Formula  Symmetry  System  Functional  Result  expt.
B2 TiFe  -  -  vdW-DF2  isotropic shear modulus 87.7 GPa; isotropic Young's modulus 225 GPa; isotropic Poisson's ratio 0.284; elastic constant C11 344 GPa; elastic constant C12 89.5 GPa; elastic constant C13 89.5 GPa  C11 = 310 GPa (B2 (CsCl type), ultrasonic resonance and velocity), C12 = 86 GPa (B2 (CsCl type), ultrasonic resonance and velocity)
orthorhombic BeSiN$_{2}$  Pna2$_{1}$  -  PBE+D3  isotropic shear modulus 178 GPa; isotropic Young's modulus 425 GPa; isotropic Poisson's ratio 0.193; elastic constant C11 506 GPa; elastic constant C12 126 GPa; elastic constant C13 80.5 GPa  -
CaF$_{2}$ (calcium fluoride)  Fm$\bar{3}$m  -  vdW-DF-cx  isotropic shear modulus 41.3 GPa; isotropic Young's modulus 106 GPa; isotropic Poisson's ratio 0.286; elastic constant C11 162 GPa; elastic constant C12 42.9 GPa; elastic constant C13 42.9 GPa  shear modulus = 41.8 GPa (fluorite, isotropic polycrystal average), Young's modulus = 110 GPa, Poisson's ratio = 0.29 (fluorite, isotropic polycrystal average), C11 = 164.2 GPa (single crystal, 298 K), C12 = 46 GPa (293 K)
alpha-BiB3O6  C2  -  revTPSS  isotropic shear modulus 25.3 GPa; isotropic Young's modulus 64.1 GPa; isotropic Poisson's ratio 0.267; elastic constant C11 180 GPa; elastic constant C12 64.2 GPa; elastic constant C13 60.7 GPa  -
aluminate sodalite Ca$_{4}$Al$_{6}$WO$_{16}$  I$\bar{4}$3m  -  revTPSS  isotropic shear modulus 34.5 GPa; isotropic Young's modulus 90.9 GPa; isotropic Poisson's ratio 0.320; elastic constant C11 108 GPa; elastic constant C12 72.2 GPa; elastic constant C13 72.2 GPa  -
Re$_{2}$C (rhenium carbide)  P6$_{3}$/mmc  -  vdW-DF3-opt2  isotropic shear modulus 272 GPa; isotropic Young's modulus 668 GPa; isotropic Poisson's ratio 0.231; elastic constant C11 740 GPa; elastic constant C12 231 GPa; elastic constant C13 211 GPa  -
Mn$_{7}$SiO$_{12}$  I4$_{1}$/acd  -  r²SCAN0  isotropic shear modulus 82.1 GPa; isotropic Young's modulus 217 GPa; isotropic Poisson's ratio 0.323; elastic constant C11 307 GPa; elastic constant C12 144 GPa; elastic constant C13 147 GPa  -
B2 LaAg  -  -  LAK  isotropic shear modulus 17.0 GPa; isotropic Young's modulus 45.5 GPa; isotropic Poisson's ratio 0.337; elastic constant C11 66.0 GPa; elastic constant C12 37.0 GPa; elastic constant C13 37.0 GPa  C11 = 60.3 GPa (270 K, elastic constant measurement), C12 = 43.2 GPa (270 K, elastic constant measurement)
geikielite (MgTiO3)  R-3  -  rev-vdW-DF2  isotropic shear modulus 88.7 GPa; isotropic Young's modulus 226 GPa; isotropic Poisson's ratio 0.275; elastic constant C11 323 GPa; elastic constant C12 136 GPa; elastic constant C13 86.9 GPa  -
PdH  Fm-3m  -  optB86b-vdW  isotropic shear modulus 40.0 GPa; isotropic Young's modulus 112 GPa; isotropic Poisson's ratio 0.400; elastic constant C11 215 GPa; elastic constant C12 173 GPa; elastic constant C13 173 GPa  -
rock salt SmTe  -  4f states included as valence states  r²SCAN+U  isotropic shear modulus 24.0 GPa; isotropic Young's modulus 58.8 GPa; isotropic Poisson's ratio 0.227; elastic constant C11 89.7 GPa; elastic constant C12 9.1 GPa; elastic constant C13 9.1 GPa  -
Y$_{3}$Fe$_{5}$O$_{12}$ (yttrium iron oxide)  Ia$\bar{3}$d  -  revPBE  isotropic shear modulus 63.1 GPa; isotropic Young's modulus 164 GPa; isotropic Poisson's ratio 0.299; elastic constant C11 218 GPa; elastic constant C12 95.5 GPa; elastic constant C13 95.5 GPa  shear modulus = 78 GPa, Young's modulus = 200 GPa (microwave ferrite substrate), Poisson's ratio = 0.29, C11 = 268 GPa (298 K, ultrasonic velocities), C12 = 109.5 GPa (garnet)
spinel MnFe2O4  Fd-3m  -  rev-vdW-DF2  isotropic shear modulus 49.7 GPa; isotropic Young's modulus 135 GPa; isotropic Poisson's ratio 0.357; elastic constant C11 202 GPa; elastic constant C12 136 GPa; elastic constant C13 136 GPa  -
tetragonal TiBe$_{12}$  -  -  r²SCANh  isotropic shear modulus 151 GPa; isotropic Young's modulus 327 GPa; isotropic Poisson's ratio 0.0822; elastic constant C11 379 GPa; elastic constant C12 -3.7 GPa; elastic constant C13 21.3 GPa  shear modulus = 127 GPa (ceramic, ultrasonic velocity), Young's modulus = 282 GPa (D2b), Poisson's ratio = 0.099 (D2b)
Mg7Si4O14(OH)2  C2  -  optB88-vdW  isotropic shear modulus 90.5 GPa; isotropic Young's modulus 223 GPa; isotropic Poisson's ratio 0.232  -
Zr$_{2}$InC MAX phase  -  -  r²SCAN+rVV10  isotropic shear modulus 91.0 GPa; isotropic Young's modulus 221 GPa; isotropic Poisson's ratio 0.217; elastic constant C11 270 GPa; elastic constant C12 67.8 GPa; elastic constant C13 65.2 GPa  -
rutile GeO2  P42/mnm  -  DFT (PBEsol)  isotropic shear modulus 132 GPa; isotropic Young's modulus 332 GPa; isotropic Poisson's ratio 0.259; elastic constant C11 291 GPa; elastic constant C12 172 GPa; elastic constant C13 167 GPa  shear modulus = 150.8 GPa (rutile structure, 298 K, isotropic average), Young's modulus = 378 GPa (tetragonal, isotropic average), Poisson's ratio = 0.26 (tetragonal), C11 = 337.2 GPa (rutile structure, 298 K), C12 = 188.2 GPa (single crystal, ultrasonics), C13 = 187.4 GPa (single crystal, ultrasonics)
LaB$_{6}$ (lanthanum boride)  Pm$\bar{3}$m  -  B3LYP  isotropic shear modulus 128 GPa; isotropic Young's modulus 309 GPa; isotropic Poisson's ratio 0.206; elastic constant C11 470 GPa; elastic constant C12 27.9 GPa; elastic constant C13 27.9 GPa  Young's modulus = 479 GPa (CaB6 type), Poisson's ratio = 0.2, C11 = 474 GPa (single crystal, 200 K, ultrasonic), C12 = 18 GPa (single crystal, 200 K, ultrasonic)
galena (PbS)  -  -  DFT (PBEsol)  isotropic shear modulus 32.9 GPa; isotropic Young's modulus 83.5 GPa; isotropic Poisson's ratio 0.269; elastic constant C11 149 GPa; elastic constant C12 15.7 GPa; elastic constant C13 15.7 GPa  shear modulus = 31.9 GPa (galena, 298 K, Voigt-Reuss-Hill average), Young's modulus = 68.95 GPa (polycrystal, resonant ultrasound spectroscopy), Poisson's ratio = 0.28 (galena, isotropic mean value for mineral), C11 = 127 GPa (galena, single crystal, 298 K), C12 = 28.9 GPa (galena, 298 K)
CoP3  Im-3  -  PBE+U  isotropic shear modulus 114 GPa; isotropic Young's modulus 271 GPa; isotropic Poisson's ratio 0.187; elastic constant C11 306 GPa; elastic constant C12 63.6 GPa; elastic constant C13 63.6 GPa  -
pyrite-type PtSb2  Pa-3  -  optB88-vdW  isotropic shear modulus 54.1 GPa; isotropic Young's modulus 138 GPa; isotropic Poisson's ratio 0.275; elastic constant C11 205 GPa; elastic constant C12 50.8 GPa; elastic constant C13 50.8 GPa  C11 = 260 GPa (pyrite, single crystal, 298 K, ultrasonic pulse-echo), C12 = 68 GPa (pyrite, single crystal, 298 K, ultrasonic pulse-echo)
orthorhombic CaSnO$_{3}$  -  -  DFT (PBEsol)  isotropic shear modulus 81.5 GPa; isotropic Young's modulus 208 GPa; isotropic Poisson's ratio 0.278; elastic constant C11 287 GPa; elastic constant C12 97.2 GPa; elastic constant C13 115 GPa  shear modulus = 88 GPa (powder, ultrasonic interferometry)
EuTiO$_{3}$ (europium titanium oxide)  Pm$\bar{3}$m  -  r²SCAN+D4  isotropic shear modulus 116 GPa; isotropic Young's modulus 291 GPa; isotropic Poisson's ratio 0.255; elastic constant C11 371 GPa; elastic constant C12 112 GPa; elastic constant C13 112 GPa  Young's modulus = 280 GPa (from the resonant ultrasound elastic moduli of Li et al.), C11 = 307.2 GPa (cubic perovskite, single crystal, 288 K, resonant ultrasound spectroscopy), C12 = 107.1 GPa (at 288 K, by resonant ultrasound spectroscopy, on a single crystal)
perovskite KMgF$_{3}$  Pm$\bar{3}$m  -  MS2  isotropic shear modulus 50.3 GPa; isotropic Young's modulus 124 GPa; isotropic Poisson's ratio 0.231; elastic constant C11 146 GPa; elastic constant C12 42.0 GPa; elastic constant C13 42.0 GPa  shear modulus = 47 GPa (cubic perovskite), Poisson's ratio = 0.233 (cubic perovskite, 293 K, Hill average of single-crystal elastic constants, ultrasonic pulse), C11 = 138.5 GPa (298 K, ultrasonic pulse superposition), C12 = 43.6 GPa